Simulation summary

Formula & Symmetry & Case & Functional & Volume [A^3/atom] & measured \\
\hline
TiV2 & Fd-3m, #227 & +1.5% uniaxial strain along [111] & PBEsol & 14 & - \\
NaLaSn2O6 & Fm-3m & - & r²SCAN & 13 & - \\
CdSnO3 & C2/m & +1.2% uniaxial strain along [010] & PBE & 15 & - \\
HfNbO8Ti2 & Pmmm, #47 & - & PET-OMat-S (machine-learned potential) & 12 & - \\
AlO4Ta & R-3m, #166 & - & CHGNet 0.3.0 (machine-learned potential) & 10 & AlO4Ta (C2/m): volume = 11.73 Å³/atom (diffraction) \\
AlGaN2 & Cm, #8 & +1% uniaxial strain along [010] & MACE-MPA-0+D3(BJ) (machine-learned potential) & 11 & - \\
hexagonal-diamond Ge & P63/mmc & +0.8% uniaxial strain along [11-20] & PBEsol & 23 & unstrained Ge (Fd-3m): volume = 22.63 Å³/atom (diffraction) \\
GeSe2Sn & R-3m, #166 & -1% biaxial strain in the (0001) plane & PBE & 25 & - \\
Li2TaNbO6 & R-3 & -3% biaxial strain in the (11-20) plane & PET-MAD-S 1.6 (machine-learned potential) & 10 & - \\
CuKLi2O2 & I4mm, #107 & - & PBEsol & 13 & - \\
Ga5InN6 & Cm, #8 & +2% uniaxial strain along [100] & GFN1-xTB (tight binding) & 14 & - \\
CHfPbSn & Pmm2, #25 & - & LDA & 22 & - \\
TeZn & - & -3% biaxial strain in the (110) plane & bond-order (force field) & 27 & unstrained TeZn (F-43m): volume = 28.22 Å³/atom (diffraction) \\
CrO4V & P-42_1m, #113 & +1.2% biaxial strain in the (100) plane & PET-OMat-S (machine-learned potential) & 10 & unstrained CrO4V (Cmcm): volume = 11.38 Å³/atom (diffraction) \\
rock-salt YN & Fm-3m & - & PBE & 15 & volume = 14.65 Å³/atom (diffraction) \\
CdHgSeTe & I-4m2, #119 & - & Stillinger-Weber (force field) & 31 & - \\
O4VW & Pc, #7 & - & SevenNet-l3i5 (machine-learned potential) & 11 & - \\
Be4La2O10ScY & P1, #1 & -2% uniaxial strain along [001] & PET-OMat-S (machine-learned potential) & 11 & - \\
Cu7Mn3Sb3 & P6_3/m, #176 & - & PBE & 15 & - \\
Cd2NiSe4Zn & Pm, #6 & - & MACE-MPA-0 (machine-learned potential) & 26 & - \\
FeNiPt2 & P4/mmm, #123 & - & SevenNet-0 (machine-learned potential) & 14 & - \\
CrScSi & Amm2, #38 & - & PBE & 16 & - \\
MgO2Zn & R3m, #160 & +0.5% biaxial strain in the (0001) plane & WC & 12 & - \\
TaTiN2 & Imm2 & +1% biaxial strain in the (010) plane & PBEsol & 10 & - \\